Q: What does HSE06 give for a Li_Zn center in Sr3Cu2Zn2Sb4 [P-3m1] (1 out of 6)?
A: The theoretical largest eigenvalue gap in the neighborhood of the Fermi level is 0.449 eV and the theoretical highest occupied to lowest unoccupied eigenvalue gap is 0.000 eV.

Task: estimate the HSE06 result for Pb substituting for Al in Cu2Al2S3Se [C2] (1 in 8).
Answer: theoretical largest eigenvalue gap in the neighborhood of the Fermi level 1.623 eV and theoretical highest occupied to lowest unoccupied eigenvalue gap 0.000 eV

Task: estimate the HSE06 result for a Cl_Se center (next to 3 Cd and 1 Zn) in MgCd2Zn3Se6 [Cm] (5.56% Cl substitution).
Answer: theoretical largest eigenvalue gap in the neighborhood of the Fermi level 1.968 eV and theoretical highest occupied to lowest unoccupied eigenvalue gap 0.000 eV

Task: estimate the r2SCAN+D3(BJ)-ATM result for a Vac_Au⁰ center in AuInTe2 [Pbcn] (32 atoms/cell).
Answer: theoretical largest eigenvalue gap in the neighborhood of the Fermi level 0.866 eV and theoretical highest occupied to lowest unoccupied eigenvalue gap 0.000 eV

Q: What does HSE06 give for Sb2SeTe2 [Pnma] (remark: doubtful)?
A: The theoretical largest eigenvalue gap in the neighborhood of the Fermi level is 0.762 eV and the theoretical highest occupied to lowest unoccupied eigenvalue gap is 0.762 eV.
Measurements on Sb2SeTe2 (alloy, R-3m) find a band gap of 0.24 eV (300 K, infrared transmission).

Q: What does HSE06 give for InGa3Al2As6 [C2]?
A: The theoretical largest eigenvalue gap in the neighborhood of the Fermi level is 1.635 eV and the theoretical highest occupied to lowest unoccupied eigenvalue gap is 1.635 eV.

Q: What does HSE06 give for a Re_Ta center in Sr2ScTaO6 [C2/m] (1 out of 4)?
A: The theoretical largest eigenvalue gap in the neighborhood of the Fermi level is 1.849 eV, the theoretical highest occupied to lowest unoccupied eigenvalue gap is 1.446 eV and the total spin moment m_s of the cell is 2 μ_B.

Task: estimate the SCAN result for an As_Sb center in InAlPSb [P2221] (25% As substitution).
Answer: theoretical largest eigenvalue gap in the neighborhood of the Fermi level 0.510 eV and theoretical highest occupied to lowest unoccupied eigenvalue gap 0.510 eV

Task: estimate the r2SCAN result for Sc4Al3N7 [C2/m].
Answer: theoretical largest eigenvalue gap in the neighborhood of the Fermi level 1.068 eV and theoretical highest occupied to lowest unoccupied eigenvalue gap 1.068 eV

Task: estimate the HSEsol result for Ag substituting for Si in hexagonal diamond Si [P63/mmc] (1 in 48) (remark: doubtful).
Answer: theoretical largest eigenvalue gap in the neighborhood of the Fermi level 0.251 eV and total spin moment m_s of the cell 1 μ_B
In the lab, undoped Si (4-layer polytype, P63/mmc) shows a band gap of 1.2 eV (optical transmission).

Task: estimate the LDA result for a N_O center (site 2 of 4) in VP2O7 [P1] (1 out of 28) (remark: doubtful).
Answer: theoretical largest eigenvalue gap in the neighborhood of the Fermi level 1.808 eV

Task: estimate the HSE06 result for Be2GeSiP4 [I-4].
Answer: theoretical largest eigenvalue gap in the neighborhood of the Fermi level 1.627 eV and theoretical highest occupied to lowest unoccupied eigenvalue gap 1.627 eV